Within PET-OMat-S (machine-learned potential), YAuZn$_{2}$Ge (I4mm, no. 107) is found to have a V/N of 19.2 Å³ per atom.
Within rVV10, beta-stannous selenide (+1.5% isotropic strain within the (001) plane) is found to have a V/N of 28.8 Å³ per atom. In experiments on unstrained SnSe (Fm-3m), the volume is 27.27 Å³/atom (diffraction).
BaScSiF (P4/nmm, no. 129) was studied in DFT-PBEsol, where its V/N equals 24.2 Å³ per atom.
MnAl (Pm-3m) was studied in TM, where its V/N equals 12.4 Å³ per atom.
RbLi3Ta4O12 (Im-3) was studied in DFT-PBEsol, where its V/N equals 11.2 Å³ per atom.
Within DFT-r2SCAN, SnPb$_{4}$Se$_{5}$ (R$\bar{3}$m, no. 166) is found to have a V/N of 29.0 Å³ per atom.
MoZrTi$_{2}$O$_{8}$ (P422, no. 89) was studied in DFT-r2SCAN, where its V/N equals 10.2 Å³ per atom.
UCr2 (Fd-3m) was studied in DFT-PBEsol, where its V/N equals 14.3 Å³ per atom.